DFT results

When cubic YZrPt4 (space group F-43m, No. 216) (P = 15 GPa) is calculated with DFT (PBEsol), the volume is 16.6 Å³ per atom. We ran CHGNet 0.3.0+D3(BJ) (machine-learned potential) on trigonal YAl2N3 (space group P3m1, No. 156) and found that its volume is 12.8 Å³ per atom. When CdGeSb2Se5 (space group P3m1) (-1% biaxial strain in the (0001) plane) is calculated with rev-vdW-DF2, the volume is 25.0 Å³ per atom. When monoclinic W6C5 (space group C2/m, No. 12) is calculated with SevenNet-0 (machine-learned potential), the volume is 11.2 Å³ per atom. When TiBi2AlO6 (space group R3) is calculated with DFT (PBEsol), the volume is 11.6 Å³ per atom. When tetragonal Pb2ZrSnO6 (space group I4/m, No. 87) is calculated with DFT (PBEsol), the volume is 13.6 Å³ per atom. When InAs (space group P4/mmm) is calculated with PET-MAD-S 1.6 (machine-learned potential), the volume is 23.9 Å³ per atom. Experimentally, InAs (F-43m) has a volume of 27.79 Å³/atom (diffraction). When monoclinic VPtSe4 (space group C2/m, No. 12) ((100) in-plane biaxial strain of -1.6%) is calculated with PBE+D3(BJ), the volume is 19.7 Å³ per atom. We ran optB86b-vdW on tetragonal VWGe2Si2 (space group P4/mmm, No. 123) ((001) in-plane biaxial strain of -2%) and found that its volume is 13.7 Å³ per atom. When L12 MgAg3 is calculated with optB88-vdW, the volume is 17.9 Å³ per atom. Experiment gives it a volume of 17.34 Å³/atom (diffraction). We ran CHGNet 0.3.0 (machine-learned potential) on rutile manganese(IV) oxide (remark: not the ground state) and found that its volume is 9.8 Å³ per atom. Experiment gives MnO2 (P42/mnm) a volume of 9.21 Å³/atom (diffraction). We ran DFT (PBE) on tetragonal InGa2Bi3 (space group I-4m2, No. 119) and found that its volume is 35.7 Å³ per atom.